When CaMg5As4 (space group P-3m1) (-1.5% biaxial strain in the (10-10) plane) is calculated with HSE12 (remark: without LO-TO splitting), the highest Γ-point phonon frequency is 299 cm^-1.
When NbAs2 (space group C2/m) (+1.5% biaxial strain in the (001) plane) is calculated with PET-OMat-S+D3(BJ) (machine-learned potential) (remark: without LO-TO splitting), the highest Γ-point phonon frequency is 266 cm^-1. When unstrained NbAs2 (monoclinic, C2/m) is measured, the highest zone-centre phonon is 300 cm⁻¹ (single crystal, 10 K, polarized Raman scattering).
When CsBiSTe (space group R3m) is calculated with LDA (remark: without LO-TO splitting), the highest Γ-point phonon frequency is 210 cm^-1.
We ran SevenNet-l3i5 (machine-learned potential) on OsSi2 (space group P4/mmm) (remark: without LO-TO splitting) and found that its highest Γ-point phonon frequency is 516 cm^-1.
When In7P2As3Sb2 (space group R3m) (-2.25% uniaxial strain along [1-100]) is calculated with PET-OMat-S (machine-learned potential) (remark: without LO-TO splitting), the highest Γ-point phonon frequency is 294 cm^-1.
We ran MACE-MPA-0 (machine-learned potential) on PbSn5Se6 (space group C2/m) (remark: without LO-TO splitting) and found that its highest Γ-point phonon frequency is 140 cm^-1.
We ran HSE06 on Cd3Zn2Se2Te3 (space group R3m) (-0.75% biaxial strain in the (0001) plane) (remark: without LO-TO splitting) and found that its highest Γ-point phonon frequency is 218 cm^-1.
When Ba2CuO3 (space group Immm) (+1.5% biaxial strain in the (001) plane) is calculated with r2SCAN (remark: without LO-TO splitting), the highest Γ-point phonon frequency is 484 cm^-1.
We ran PET-MAD-S 1.6 (machine-learned potential) on C15 TiCo2 (space group Fd-3m) (+5.4% shear strain between [001] and [110]) (remark: without LO-TO splitting) and found that its highest Γ-point phonon frequency is 408 cm^-1.
When Nb2Ni3Co (space group R-3m) is calculated with MACE-MPA-0 (machine-learned potential) (remark: without LO-TO splitting), the highest Γ-point phonon frequency is 359 cm^-1.
When Cu4SnSb10 (space group R3m) is calculated with PBEsol (remark: without LO-TO splitting), the highest Γ-point phonon frequency is 222 cm^-1.
We ran PBEsol on CdIn2SiO6 (space group R3) (remark: without LO-TO splitting) and found that its highest Γ-point phonon frequency is 679 cm^-1.
We ran PET-OMAD-S+D3(BJ) (machine-learned potential) on In5As4Sb (space group I-4m2) (+2.4% uniaxial strain along [001], other dimensions held) (remark: without LO-TO splitting) and found that its highest Γ-point phonon frequency is 219 cm^-1.
We ran PET-MAD-S 1.6 (machine-learned potential) on ScGa2AlN4 (space group Cmmm) (+3% biaxial strain in the (010) plane, other dimensions held) (remark: without LO-TO splitting) and found that its highest Γ-point phonon frequency is 677 cm^-1.
When KNaIn2Si2 (space group P4mm) is calculated with PET-OMat-S (machine-learned potential) (remark: without LO-TO splitting), the highest Γ-point phonon frequency is 248 cm^-1.
We ran r2SCAN on LiMgLaPd2 (space group I-4m2) (-0.8% uniaxial strain along [100]) (remark: without LO-TO splitting) and found that its highest Γ-point phonon frequency is 383 cm^-1.